First-principles data

[PET-MAD-S 1.6 (machine-learned potential)] AsPSb₂ (R3m): volume = 28 Å³/atom
[revTPSS] DyNbS₄ (I4̄m2): density of states within about 0.2 eV of the Fermi level = 0.899 states/eV per atom, spin polarisation near the Fermi level = -91.21 %, largest spin moment on one atom = 4.625 μB
[LDA] thenardite (Na₂O₄S) (Fddd), +1% uniaxial strain along [100]: lattice constant a = 5.820 Å, lattice constant b = 9.521 Å, lattice constant c = 12.06 Å, density = 2.824 g/cm³, mean distance to the nearest neighbour = 1.710 Å, shortest distance from Na to its first shell of neighbours = 2.273 Å; vs lab value: Na2O4S (Fddd): a = 5.868, b = 9.829, c = 12.302 Å (diffraction, on the paper's own axes); unstrained Na2O4S (thenardite, Fddd): density 2.663 g/cm³ (298 K, X-ray diffraction)
[LAK] ReMo3Se8 (Imm2) (remark: doubtful: it includes the strain energy of another functional's geometry): energy of formation = -0.5 eV/atom
[PBE+D3(BJ)] In4PAsSb2 (I-4): volume = 31 Å³/atom
[PBE] double perovskite Ba₂NbO₆Y: computed band gap = 3.1 eV; vs lab value: band gap 3.8 eV (powder, diffuse reflectance)
[PBEsol] GeHf₂O₈Si (I4̄), at 6 GPa: change in volume = -2.303 %
[HSEsol] AlBi₃O₆ (R3): computed smallest direct gap = 3.493 eV
[PBE] GeO₈Zr₃ (I4̄2m): volume = 11 Å³/atom; vs lab value: volume 10.91 Å³/atom (diffraction)
[PBE] Nb₂Se₅ (I4/mmm) (remark: doubtful: it includes the strain energy of another functional's geometry): energy of formation = -0.3 eV/atom
[LDA] YCd (Pm-3m), on the lattice of TmCd (remark: without LO-TO splitting): top optical phonon = 135 cm-1
[PBE+rVV10L] Ge2N2O (Cmc21): volume = 14 Å³/atom; vs lab value: volume 13.68 Å³/atom (diffraction)
[PBEsol] Zn2SSe (P3m1), +2% biaxial strain in the (0001) plane (remark: without LO-TO splitting): top optical phonon = 296 cm-1
[rigid-ion Morse (force field)] Ca2SrZr3O9 (P4/mmm): lowest optical phonon at the zone centre (negative if imaginary) = -89.29 cm⁻¹
[PBEsol] Se₄SiSn (C2): volume = 31 Å³/atom
[PBEsol] rutile O₂V (P4₂/mnm), no spin: volume = 10 Å³/atom; vs lab value: O2V (P42/mnm): volume 9.77 Å³/atom (diffraction)
[PBE] In₂PSb (R3m), -2.4% uniaxial strain along [1-100]: lattice constant a = 4.380 Å, lattice constant c = 22.00 Å, density = 5.126 g/cm³, mean distance to the nearest neighbour = 2.646 Å, shortest distance from Sb to its first shell of neighbours = 2.783 Å, longest distance from Sb to its first shell of neighbours = 2.865 Å
[LDA] Bi₃SbSe₃Te₃ (Cm): volume = 30 Å³/atom
[PBEsol] N₃TaW₂ (Amm2), -1.5% biaxial strain in the (100) plane: lattice constant a = 2.900 Å, lattice constant b = 2.830 Å, lattice constant c = 14.71 Å, density = 16.25 g/cm³, mean distance to the nearest neighbour = 2.180 Å, shortest distance from Ta to its first shell of neighbours = 2.191 Å
[r2SCAN] AlO₆Pb₂Ta (Fm3̄m): density = 9.864 g/cm³, mean distance to the nearest neighbour = 2.105 Å, lattice constant a = 7.850 Å, mean distance from the Al site to its 6 nearest neighbours = 1.929 Å
[PBE] Cu₂Ge₂HfTi (Cmcm): density of states within about 0.4 eV of the Fermi level = 0.377 states/eV per atom, energy relative to the I4mm order = 0.862 meV/atom
[vdW-DF2] ReSe₄W, free-standing 2D crystal: density of states within about 0.2 eV of the Fermi level = 0.514 states/eV per atom
[rigid-ion Morse (force field)] Al₂O₆SrZr (R32) (remark: without LO-TO splitting): top optical phonon = 903 cm-1
[PBEsol] GeSnTe₂ (P4/mmm), +1% biaxial strain in the (100) plane: volume = 29 Å³/atom